Calculated properties

| compound | symmetry | system | functional | calculated band gap [eV] | lab value |
|---|---|---|---|---|---|
| lithium perchlorate | Pnma, orthorhombic | - | B3LYP | 8.4 | - |
| NaBrO3 | P213 | - | B3LYP | 6.7 | optical gap 4.85 eV (single crystal, fundamental absorption, indirect transitions, optical absorption) |
| galena (PbS) | Fm-3m | - | B3LYP | 1.5 | band gap 0.4 eV (bulk) |
| Ag$_{2}$MoI$_{4}$O$_{14}$ | C2/c, monoclinic | - | optB86b-vdW | 1.7 | - |
| bismuth tungsten oxide | Pca2$_{1}$, orthorhombic | - | HSEsol | 3.2 | - |
| antifluorite Na2S | Fm-3m | - | revPBE | 2.5 | - |
| perovskite lanthanum scandium oxide | - | with r2SCAN cell and atomic positions | LC-ωPBE | 11.4 | band gap 6.0 eV (onset of optical conductivity) |
| NaSb | P2$_{1}$/c, monoclinic | at the r2SCAN+rVV10 geometry | B3LYP | 1.3 | band gap 0.82 eV |
| dicesium tin hexaiodide | Fm$\bar{3}$m, cubic | at the r2SCAN+rVV10 geometry | TASK | 0.8 | - |
| KAsSe$_{2}$ | Cc, monoclinic | at the r2SCAN+rVV10 geometry | HISS | 2.6 | - |
| CsAg$_{5}$Te$_{3}$ | P4$_{2}$/mnm, tetragonal | at the r2SCAN+rVV10 geometry | B3LYP | 0.9 | - |
| NaB3O5 | P21/c | - | B3LYP | 7.2 | - |